Calculated properties

compound & space group & system & method & remark & result & lab value \\
\hline
Ge2ZnO2Cl2 & P-1 & - & rev-vdW-DF2 & - & mean electron mass 0.59 m_e & - \\
RaPbTeO₆ & P312, No. 149 & (112̄0)-oriented surface, 11.0 Å slab & r²SCAN+rVV10 & - & surface energy 1.0 J/m2 & - \\
Zr5P2S4 & R-3m & neutral Zr vacancy (site 3 of 3), 33-atom cell, from the pure elements & r²SCAN+D3(BJ) & - & defect formation energy 5.8 eV & - \\
monoclinic LaTaO₄ & - & Sc_{Ta}, substituted fraction x = 1/4 & r²SCAN & - & net spin moment of the cell 2 μB; largest spin moment on one atom 0.676 μB & - \\
InSnO₂ & C2/m, No. 12 & - & GGA-PBEsol & - & density of states within about 0.4 eV of the Fermi level 0.139 states/eV per atom; shear modulus (Hill average) 43.98 GPa; Young's modulus (Hill average) 117.0 GPa; Poisson's ratio (Hill average) 0.330; longitudinal speed of sound in a polycrystal 4.977 km/s; transverse speed of sound in a polycrystal 2.507 km/s & - \\
Pt3Ni & R-3m & (11-20) surface, 5.4 Å film & GGA-PBEsol & - & net moment 0.3 μB/atom & - \\
ScCoNiGe₂ & I4̄m2, No. 119 & (100)-oriented surface, 5.7 Å slab & HSE06 & doubtful: it includes the strain energy of another functional's geometry & surface energy 2.0 J/m2 & - \\
ZrSn₃S₇Se & Pm, No. 6 & - & rVV10 & - & shear modulus (Hill average) 18.80 GPa; Young's modulus (Hill average) 47.84 GPa; Poisson's ratio (Hill average) 0.272 & - \\
AuSn₂Sb & R3̄m, No. 166 & (112̄0)-oriented surface, 4.2 Å slab & GGA-PBEsol & - & work function 4.6 eV & - \\
AgFeO2 & C2/c & (001) surface, 9.9 Å film & GGA-PBEsol & - & calculated band gap 0.0 eV & bulk AgFeO2 (3-layer polytype, R-3m): optical gap 1.82 eV (powder, diffuse reflectance) \\
La2Cu3ZnAl4 & P-4m2 & neutral Al vacancy (site 3 of 3), 30-atom cell, from the pure elements & r²SCAN+rVV10+SOC & doubtful: it includes the strain energy of another functional's geometry & defect formation energy 2.0 eV & - \\
Ba₂AgCuO₄ & P4/mmm, No. 123 & - & SevenNet-0 (machine-learned potential) & - & bulk modulus 76 GPa & - \\
CaMg₈Al₄ & C2/m, No. 12 & Al_{Mg}⁰ (14-fold site), 26-atom supercell, elemental reference states & r²SCAN & - & defect formation energy 0.2 eV & - \\
V2CS2 & R-3m & As substituting for S, 1 in 14 & r²SCAN+rVV10 & - & substitution energy 1.3 eV & - \\
Mg3Ir2PtIn3 & P-62m & neutral Pt-on-Ir antisite, 27-atom cell, from the pure elements & HSE06 & doubtful: it includes the strain energy of another functional's geometry & defect formation energy -0.9 eV & - \\
CaZn & R3̄m, No. 166 & (112̄0)-oriented surface, 10.9 Å slab & GGA-PBEsol & - & work function 3.3 eV & - \\